Simulation summary

crystal; space group; case; method; mean atomic volume [Å³ per atom]; measured
SrCaS4; P2/c; -; r2SCAN; 24.8; -
Zn2SSe; P3m1; at 1 GPa; PET-MAD-S 1.6+D3(BJ) (machine-learned potential); 20.5; -
RuIrO₄; Cmmm; -; CHGNet 0.3.0 (machine-learned potential); 10.9; -
BaCaBeSb₂; Cmc2₁; under 2 GPa pressure; PBEsol; 27.6; -
Co₂NiGe₂; R3m; under uniaxial strain of +0.8% in the [112̄0] direction; PBEsol; 11.7; -
Pd₂CuSn; I4/mmm; biaxially strained by -3% in the (010) plane; TM; 14.9; -
Sn₃GeSi₆; R3m; -; HSEsol; 24.0; -
CsBiN; C2/m; -; PBEsol; 36.2; -
CdHgZnS₃; Pmm2; -; Stillinger-Weber (force field); 23.1; -
InGa5P5Sb; P3m1; +2.4% biaxial strain in the (0001) plane; r2SCAN; 23.4; -
Ta3NbW2; P4/mmm; -; SevenNet-0 (machine-learned potential); 17.4; -
4H hexagonal Ag; -; under uniaxial strain of -1.2% in the [112̄0] direction; PBEsol; 16.6; unstrained Ag (P63/mmc): volume = 18.04 Å³/atom (diffraction)
HfZrCo₄; F4̄3m; -; HSEsol; 12.8; -
Ti₂PdAg; Fm3̄m; -; r2SCAN; 16.6; -
CsLiWO₄; I4̄; -; r2SCAN; 20.7; -
LaMgNi₂Ga₂; P3̄m1; under 9 GPa pressure; MS-PBEl; 16.5; -
Ta₃ZrVN₅; P3m1; -; PBEsol; 10.5; -
scheelite-type ZrGeO₄; -; biaxially strained by -1.6% in the (100) plane; HSE06; 10.2; unstrained ZrGeO4 (I41/a): volume = 10.41 Å³/atom (diffraction)
Ga₂Al₂N₃Sb; P3m1; under 5 GPa pressure; PET-OMat-S (machine-learned potential); 14.2; -
Sn3GeO8; P-4m2; -2% biaxial strain in the (110) plane; PET-OMat-S+D3(BJ) (machine-learned potential); 12.9; -
Sn₃SSe₅; R3; -; HSE06+D3(BJ); 24.2; -
hexagonal HfB₂; -; -; r2SCAN+rVV10; 9.8; volume = 9.90 Å³/atom (diffraction)
CaAlNbIr₂; I4̄m2; -; r2SCAN; 19.3; -
AgScSnO4; I-4; -; r2SCAN+D3(BJ); 17.6; -